Computed values

[SevenNet-l3i5 (machine-learned potential)] Mn2NiMoO6 (R3), at 6 GPa: volume = 11 Å3/atom
[r2SCAN+D3(BJ)] ordered SnS1.2Te0.8 (P3m1): volume = 27 Å3/atom
[MACE-MPA-0 (machine-learned potential)] U2Cr3Si (P6_3/mmc): volume = 15 Å3/atom
[PET-OMat-S (machine-learned potential)] In4Sn4Bi3Sb (P-43m), at 1.5 GPa: volume = 33 Å3/atom
[HSE06 hybrid DFT] In2Al4As5Sb (P3m1): volume = 26 Å3/atom
[PET-OMat-S (machine-learned potential)] CaNbB4 (P6/mmm): volume = 11 Å3/atom
[DFT (PBEsol)] Cr3Au5 (Cmmm) (remark: not the ground state): volume = 16 Å3/atom
[OFR2] L10 CoPt (P4/mmm), -1.5% biaxial strain in the (001) plane: volume = 13 Å3/atom; vs measured: unstrained CoPt (P4/mmm): volume = 13.34 Å³/atom (diffraction)
[r2SCAN meta-GGA] Ba3ScAl2O9 (P-3m1): volume = 13 Å3/atom
[PET-MAD-S 1.6 (machine-learned potential)] SrPd4O8 (R-3m), -1.5% biaxial strain in the (0001) plane: volume = 14 Å3/atom
[EAM (force field)] Co2PtNi3 (P3m1): volume = 12 Å3/atom
[r2SCAN meta-GGA] Cd3Zn3TeS3Se2 (Cm): volume = 25 Å3/atom
[MS0] BaB6 (Pm-3m): volume = 11 Å3/atom; vs measured: volume = 11.11 Å³/atom (diffraction)
[PET-OMat-S+D3(BJ) (machine-learned potential)] Zn4SnTe4Se (Cm): volume = 29 Å3/atom
[WC] MgSc2SnN4 (Pmm2): volume = 13 Å3/atom
[CHGNet 0.3.0 (machine-learned potential)] B11 TiAu (P4/nmm), +0.8% uniaxial strain along [001] (remark: doubtful: it relaxed to a cell whose proportions differ from the given one's by over 8%): volume = 17 Å3/atom; vs measured: unstrained TiAu (Pm-3m): volume = 17.23 Å³/atom (diffraction)
[AM05] Fe2TlTe3 (Cmcm), spins parallel: volume = 26 Å3/atom
[r2SCAN+rVV10] ordered Ge1.5Sn0.5C3 (R3m): volume = 12 Å3/atom
[rVV10] C6H6BrN (P2_1/m): volume = 11 Å3/atom; vs measured: volume = 11.43 Å³/atom (120 K, diffraction)
[CHGNet 0.3.0 (machine-learned potential)] D019 Fe3Ga (P6_3/mmc), -1% uniaxial strain along [0001]: volume = 12 Å3/atom; vs measured: unstrained Fe3Ga (Pm-3m): volume = 12.67 Å³/atom (diffraction)
[PET-OMat-S (machine-learned potential)] BaCrS2 (P4/nmm): volume = 25 Å3/atom
[r2SCAN meta-GGA] beta-Zn2V2O7 (C2/m): volume = 12 Å3/atom; vs measured: volume = 12.71 Å³/atom (diffraction)
[r2SCAN meta-GGA] Ti2TaVN2 (P4mm), -1% biaxial strain in the (100) plane: volume = 12 Å3/atom
[PET-OMat-S (machine-learned potential)] Sr3VN3 (Cmcm): volume = 19 Å3/atom
[HSE06 hybrid DFT] Ba2PbTe3 (P-3m1), -1% biaxial strain in the (0001) plane: volume = 40 Å3/atom
[DFT-LDA] CaSn2Bi2 (R-3m): volume = 30 Å3/atom
[r2SCAN+D4] C5H10N2O7P2 (P-1), at 2 GPa: volume = 8 Å3/atom; vs measured: C5H10N2O7P2 (P-1) at ambient pressure: volume = 9.14 Å³/atom (298 K, diffraction)
[DFT (PBEsol)] ordered In0.5Ga0.5Se0.125S0.125Te0.75 (Pm): volume = 25 Å3/atom
[r2SCAN meta-GGA] RhLiZnGa (Pm), +0.75% uniaxial strain along [001]: volume = 14 Å3/atom
[r2SCAN+D3(BJ)] TiBr2Cl (Amm2), +1% biaxial strain in the (100) plane: volume = 27 Å3/atom
[HSE06 hybrid DFT] Pb2Cd2SnS5 (I4mm), +1% biaxial strain in the (110) plane: volume = 25 Å3/atom
[PET-OMat-S (machine-learned potential)] triclinic CuWO4, +1.2% biaxial strain in the (001) plane: volume = 12 Å3/atom; vs measured: unstrained CuWO4 (P-1): volume = 11.10 Å³/atom (diffraction)